Calculations on SnSi4C5 [Cm] with MACE-MPA-0 (machine-learned potential) yield a cell volume per atom of 12 Å³ per atom. Calculations on ordered Hf0.5Zr0.5O2 [No. 11] with CHGNet 0.3.0+D3(BJ) (machine-learned potential) yield a cell volume per atom of 11 Å³ per atom. Calculations on tetragonal PbTiO3 with LDA yield a cell volume per atom of 12 Å³ per atom. Measurements on it find a volume of 12.68 Å³/atom (298 K, diffraction). Calculations on 3C-GaP with MS2 yield a cell volume per atom of 21 Å³ per atom. In experiments on GaP (F-43m), the volume is 20.24 Å³/atom (diffraction). With r²SCAN, we obtain for SrCu2As2 [No. 139] a cell volume per atom of 19 Å³ per atom. With PET-OMAD-S (machine-learned potential), we obtain for CaCdZn [No. 46] a cell volume per atom of 23 Å³ per atom. With PET-OMat-S (machine-learned potential), we obtain for LaFe2Ge2 [No. 139] a cell volume per atom of 18 Å³ per atom. Calculations on HfZrSi2O8 [I-4m2] with MACE-MPA-0 (machine-learned potential) yield a cell volume per atom of 11 Å³ per atom. Calculations on Sb3GaSeS3Te2 [No. 8] with vdW-DF-C09 yield a cell volume per atom of 26 Å³ per atom. With PET-MAD-S 1.6 (machine-learned potential), we obtain for HfTiO4 [C2/m] a cell volume per atom of 13 Å³ per atom. Calculations on zinc-blende GaAs [F-43m] with WC yield a cell volume per atom of 23 Å³ per atom. Experiment gives GaAs (F-43m) a volume of 22.59 Å³/atom (diffraction). Calculations on Sr2ZrTiO6 [P4/mmm] with MACE-MPA-0 (machine-learned potential) yield a cell volume per atom of 13 Å³ per atom. With PBEsol, we obtain for MnCoFe5Ni [No. 123] a cell volume per atom of 11 Å³ per atom. With PBE, we obtain for Ta2O5 [No. 65] a cell volume per atom of 14 Å³ per atom. Measurements on Ta2O5 (Pmmm) find a volume of 12.73 Å³/atom (diffraction). Calculations on rhombohedral LaAlO3 with PBEsol yield a cell volume per atom of 11 Å³ per atom. As measured, LaAlO3 (R-3c) has a volume of 11.05 Å³/atom (diffraction). Calculations on NaCl-type AgCl with PBEsol yield a cell volume per atom of 20 Å³ per atom. When it is measured, the volume is 21.33 Å³/atom (diffraction).